{"compound": "ordered CaSi0.25Ge1.75", "space_group": "No. 160", "method": "AM05", "calculated band gap [eV]": 0.0}
{"compound": "(11-20)-oriented PbCdTe2 surface", "space_group": "No. 166", "system": "slab thickness = 8.8 Å", "method": "LDA", "calculated band gap [eV]": 0.4}
{"compound": "InTe", "space_group": "No. 194", "method": "LDA", "calculated band gap [eV]": 0.2, "experiment": "InTe (P63/mmc): band gap = 1.8 eV (film, 2 layers, scanning tunnelling spectroscopy)"}
{"compound": "Na2O", "space_group": "Fm-3m", "method": "GW (G₀W₀@PBEsol)", "calculated band gap [eV]": 3.7}